Calculations on SSeTe2Zn4 in #156 with HSE yield a computed direct band gap of 1.469 eV. With GW (G0W0 from PBE), we obtain for SiGe3 in P-4m2 (-3% biaxial strain in the (001) plane) a computed direct band gap of 1.101 eV. Calculations on zinc-blende CHf with RPBE+SOC yield a computed direct band gap of 0.233 eV. Calculations on SSeZr in #156 with GW (G0W0 from PBE) yield a computed direct band gap of 2.070 eV. With PBE+D3(BJ), we obtain for ordered WS0.5Se1.5 in #187 (ε_[11-20] = -3%, uniaxial) a computed direct band gap of 1.222 eV. With GW (G0W0 from PBEsol), we obtain for C2SiZr in #186 a computed direct band gap of 1.183 eV. Calculations on Ge2Sc2Te5 in #164 with rVV10 yield a computed direct band gap of 0.846 eV. Calculations on ordered W0.25Mo0.75S2 in #25 ([100]–[010] shear strain: +1.8%) with LDA yield a computed direct band gap of 1.383 eV. Calculations on Cs2I9NaPb3 in #164 with GGA-PBE yield a computed direct band gap of 1.517 eV. With B3PW91, we obtain for α-ClCs in #221 (ε_biax = -0.75% in the (111) plane) a computed direct band gap of 7.173 eV. As measured, unstrained ClCs (ClCs type, Pm-3m) has a band gap of 8.3 eV (mostly low-temperature values). With PBE0@PBE, we obtain for OZn (ε_[0001] = +1%, uniaxial) a computed direct band gap of 3.139 eV. As measured, unstrained OZn (wurtzite, P63mc) has a band gap of 3.2 eV. With HSE06@PBE, we obtain for Ge2N4Si in #160 a computed direct band gap of 3.182 eV. With GGA-PBE, we obtain for beta-quartz O2Si a computed direct band gap of 5.808 eV. When O2Si (P42/mnm) is measured, the optical gap is 8.75 eV (single crystal, 290 K, optical absorption threshold). Calculations on cubic O6Pb2ScTa with HSEsol yield a computed direct band gap of 3.554 eV. With LDA, we obtain for Sc3InN4 in Pm-3m a computed direct band gap of 0.559 eV. Calculations on tetragonal ClOY in #129 ([001]–[100] shear strain: +2.25%) with GW (G0W0 from PBE) yield a computed direct band gap of 6.838 eV.